Calculated properties

compound & symmetry & case & experiment & theory & remark & result \\
\hline
LiNbCoAl & F-43m, no. 216 & - & - & mBJ & - & hole mass (harmonic mean over directions) 0.321 m_e; median energy of the optical transitions 2.080 eV \\
Mg3Pb5S8 & R3m, no. 160 & - & - & PBEsol & - & hole mass (harmonic mean over directions) 1.159 m_e \\
WS2 & P-6m2, no. 187 & +1.5% biaxial strain in the (0001) plane, other dimensions held & WS2 (single layer, P63/mmc): hole mass = 0.4 m_e (monolayer, film, 110 K, ARPES) & rev-vdW-DF2 & - & hole mass (harmonic mean over directions) 0.703 m_e; energy relative to the unstrained cell 6.898 meV/atom; mean in-plane stress, positive in tension 4.058 GPa \\
C12H16CdN2S8 & C2/m, no. 12 & -0.8% biaxial strain in the (010) plane & - & rVV10 & doubtful & hole mass (harmonic mean over directions) 2.540 m_e \\
RbAg2AuS2 & C2/m, no. 12 & C2/m order with 33% unlike pairs & - & r2SCAN-L & - & hole mass (harmonic mean over directions) 0.657 m_e \\
cubic Hf3N4 & I-43d & -2.4% uniaxial strain along [111] & - & r2SCAN & - & hole mass (harmonic mean over directions) 0.528 m_e; energy relative to the unstrained cell 5.716 meV/atom; uniaxial stress, positive in tension -7.131 GPa \\
Cs3TaSe4 & I-42m, no. 121 & - & - & GAM & - & hole mass (harmonic mean over directions) 2.460 m_e \\
WO3 & P-42_1m, no. 113 & -2.4% uniaxial strain along [001], other dimensions held & - & PBEsol & doubtful & hole mass (harmonic mean over directions) 1.669 m_e \\
Sr2CaSe3 & Cmcm, no. 63 & +3.38% shear strain between [001] and [010] & - & r2SCAN & - & hole mass (harmonic mean over directions) 0.403 m_e; energy relative to the unstrained cell 2.397 meV/atom; shear stress 0.764 GPa \\
GaB3N4 & Imm2, no. 44 & at 2 GPa & - & LDA & doubtful & hole mass (harmonic mean over directions) 0.764 m_e \\
Mg2SnZnO4 & P2/m, no. 10 & - & - & M06-SX & doubtful & hole mass (harmonic mean over directions) 1.234 m_e \\
WMo3S6Se2 & Imm2, no. 44 & at 0.5 GPa & - & optB88-vdW & - & hole mass (harmonic mean over directions) 0.768 m_e \\
K3Ag2AuAs2 & C2/m, no. 12 & +2.4% biaxial strain in the (001) plane & - & r2SCAN & - & hole mass (harmonic mean over directions) 0.611 m_e; energy relative to the unstrained cell 3.928 meV/atom; mean in-plane stress, positive in tension 0.925 GPa \\
YGaS3 & Pnma, no. 62 & - & - & r2SCAN & - & hole mass (harmonic mean over directions) 0.581 m_e \\
BaPbSn2O6 & Pmm2, no. 25 & -1.5% biaxial strain in the (010) plane & - & PBEsol & doubtful & hole mass (harmonic mean over directions) 1.328 m_e \\
Pb2Mg2SSe3 & P4mm, no. 99 & -1.5% biaxial strain in the (110) plane & - & GLLB-SC & - & hole mass (harmonic mean over directions) 0.304 m_e \\
n-butane (C4H10) & - & at 3 GPa & - & SCC-DFTB+LJ (tight binding) & doubtful & hole mass (harmonic mean over directions) 4.861 m_e \\
ordered Al0.625Ga0.375N & C222, no. 21 & +0.75% uniaxial strain along [100] & - & TASK & doubtful & hole mass (harmonic mean over directions) 0.752 m_e \\
HAlSeO5 & C2/c, no. 15 & - & - & PBEsol & doubtful & hole mass (harmonic mean over directions) 2.814 m_e \\
InSbP2O8 & C2/m, no. 12 & - & - & r2SCAN & doubtful & hole mass (harmonic mean over directions) 5.248 m_e \\
InCuPbS3 & Ama2, no. 40 & - & - & PBEsol & - & hole mass (harmonic mean over directions) 1.324 m_e \\
WMo2Se4Te2 & P3m1, no. 156 & +1.2% uniaxial strain along [11-20] & - & SOGGA & - & hole mass (harmonic mean over directions) 0.640 m_e \\
ZnGa2S4 & P-3m1, no. 164 & - & - & r2SCAN+D3(BJ) & - & hole mass (harmonic mean over directions) 0.548 m_e \\
C11H24Cl6In2Te2 & P-1, no. 2 & - & - & r2SCAN+rVV10 & - & hole mass (harmonic mean over directions) 3.961 m_e \\